Simulation summary

formula  space group  functional  result  experiment
PbZnTe2  P3m1  HSE06  computed direct band gap 1.26 eV  -
ZnGa2GeN4  Pmn21  r2SCAN+rVV10  computed direct band gap 2.33 eV  ZnGa2GeN4 (alloy, P63mc): band gap 3.02 eV
HgScGaI6  P312  HSE06  computed direct band gap 1.61 eV  -
Sr2(BN2)(N3)  R-3m  HSE06  computed direct band gap 3.69 eV  -
NaReP2  P63/mmc  HSE06  computed direct band gap 1.57 eV  -
AgSr2BiS4  Cmmm  HSE06  computed direct band gap 2.44 eV  -
LiMg2AlTe4  I-4  HSE06  computed direct band gap 3.06 eV  -
PbICl  P4/nmm  HSE06  computed direct band gap 3.50 eV  -
Tl2CdZrS4  C2/c  HSE06  computed direct band gap 1.47 eV  -
rosiaite-type PbSb2O6  -  HSE06  computed direct band gap 3.71 eV  -
Li5OBr3  Immm  PBE0  computed direct band gap 6.50 eV; ρ_calc 3.25 g/cm3  -
B2O3  P32  HSE06  computed direct band gap 8.43 eV  -